CsGeBiI6 (space group P312) / hybrid DFT (HSE06) / mean atomic volume 51.9 Å^3/atom
Si5Ge3Sn2 (space group Cm) / GFN1-xTB (tight binding) / mean atomic volume 24.2 Å^3/atom
C18H14O2S2 (space group P-1) / r2SCAN+D3(BJ) / mean atomic volume 10.2 Å^3/atom [observed: volume 10.94 Å³/atom (293 K, diffraction)]
YNaSn2S4 (space group P2/m) / SevenNet-l3i5 (machine-learned potential) / mean atomic volume 24.1 Å^3/atom
MoWCu2Rh2 (space group Imm2) / r2SCAN+SOC / mean atomic volume 13.7 Å^3/atom
V4Se7S (space group P3m1), nonmagnetic calculation / r2SCAN+D3(BJ) / mean atomic volume 19.4 Å^3/atom
Li10SiP2Se12 (space group P4_2mc), uniaxial strain ε = +1% along [100] / PET-OMat-S (machine-learned potential) / mean atomic volume 22.9 Å^3/atom
rock-salt tin selenide / MACE-MPA-0 (machine-learned potential) / mean atomic volume 27.6 Å^3/atom [observed: volume 27.27 Å³/atom (diffraction)]
Y2Re2CSi2 (space group C2/m), at a pressure of 12 GPa / DFT (r2SCAN) / mean atomic volume 16.0 Å^3/atom
Cd4ZnSTeSe3 (space group C2) / DFT (r2SCAN) / mean atomic volume 28.0 Å^3/atom
TaNb2WS8 (space group Imm2) / r2SCAN+rVV10 / mean atomic volume 19.0 Å^3/atom
MgPd2 (space group Pnma) / EAM (force field) (remark: doubtful: it relaxed to a cell whose proportions differ from the given one's by over 8%) / mean atomic volume 16.6 Å^3/atom